crystal & symmetry & case & method & calculated E$_{gap}$ [eV] & observed \\
\hline
Ba$_5$Sb$_2$OSe & P4/mmm & - & hybrid DFT (HSE06) & 1.2 & - \\
Ge$_2$ZnO$_2$Cl$_2$ & C2/m & - & r2SCAN+rVV10 & 2.7 & - \\
C$_6$H$_3$I$_2$NSe$_3$ & P-1 & - & evGW0@r2SCAN & 1.8 & - \\
FeCoSi & Pnma & - & hybrid DFT (HSE06) & 0.0 & - \\
chalcopyrite ZnSnP2 & I-42d & +2% biaxial strain in the (110) plane & DFT (r2SCAN) & 0.9 & unstrained ZnSnP2 (I-42d): band gap 1.68 eV \\
ScS$_2$ & C2/m & - & DFT-PBEsol & 1.3 & - \\
rhombohedral double perovskite BiBa$_2$SbO$_6$ & - & - & LDA (VWN) & 1.8 & - \\
huntite-type Al$_3$YB$_4$O$_{12}$ & - & under an applied pressure of 8 GPa & DFT-PBEsol & 5.5 & Al3YB4O12 (R32) at ambient pressure: optical gap 7.29 eV (vacuum-ultraviolet transmission cutoff) \\
SnAl$_2$Te & I-42d & fixed Al$_2$SnSe cell & hybrid DFT (HSE06) & 1.5 & - \\
Ba3FeSn2O9 & P-3m1 & at 10 GPa & PBEsol+SOC & 0.0 & - \\
Al$_2$InScO$_6$ & Cm & - & hybrid DFT (HSE06) & 5.0 & - \\
double perovskite Ba2MgWO6 & Fm-3m & - & hybrid DFT (HSE06) & 4.4 & - \\
InNaAs & C2/m & - & hybrid DFT (HSE06) & 0.7 & - \\
Zn3Al2Se6 & R3 & - & AM05 & 1.8 & - \\
AgNiPd$_6$ & P4/mmm & -0.5% [001] uniaxial strain & PBEsol+DMFT & 0.0 & - \\
HfZrPt2Pd4 & P4/mmm & -0.8% biaxial strain in the (110) plane & DFT (r2SCAN) & 0.0 & - \\